Computed values

1. boron nitride (BN) (P63/mmc, no. 194), +3.6% biaxial strain in the (0001) plane: DFT (r2SCAN) calculated minimum direct band gap 3.943 eV [measured: BN (hexagonal (layered), P63/mmc): smallest direct gap 6.42 eV (film, 300 K, photocurrent excitation spectroscopy)]
2. Al (I-43d): DFT (LDA) (remark: doubtful) N(E) within ~0.2 eV of EF 0.394 states/eV per atom
3. Eu2Rh4Pt3In16 (Cmmm): PBE+U magnetic moment 0.57 μ_B/atom
4. Au4NBr (P-43m, no. 215): DFT (PBEsol) K0 78 GPa
5. LiFeS2 (C2/m): PW91 (remark: doubtful) N(E) within ~0.4 eV of EF 0.724 states/eV per atom
6. TiMoN (P3m1, no. 156): DFT (PBEsol) (remark: without LO-TO splitting) maximum zone-center phonon frequency (no LO-TO splitting) 600 cm⁻¹
7. HfZr4N5 (I4/m), -1.5% uniaxial strain along [001], other dimensions held: DFT (PBEsol) calculated energy gap 0.00 eV
8. GeCrTe3, nanosheet, +2.4% biaxial strain in its plane: DFT (LDA) hole conductivity effective mass (directional harmonic mean) 0.238 m_e, maximum local spin moment 2.869 μ_B
9. wurtzite CdTe (P63mc), -1% uniaxial strain along [0001]: bond-order (force field) average volume per atom 33.9 Å³ per atom [measured: unstrained CdTe (F-43m): volume 34.01 Å³/atom (diffraction)]
10. PbTi2SnO6 (P4mm, no. 99), -1.5% biaxial strain in the (110) plane: DFT (PBEsol) hole conductivity effective mass (directional harmonic mean) 0.430 m_e, strain energy 2.877 meV/atom, ⟨σ∥⟩ (tension positive) -2.194 GPa
11. SnGe3Si2N8 (Pm, no. 6), +1% biaxial strain in the (001) plane: DFT (PBE) strain energy 1.798 meV/atom, ⟨σ∥⟩ (tension positive) 2.694 GPa
12. LuIn3O6 (Cm, no. 8): WC calculated energy gap 1.34 eV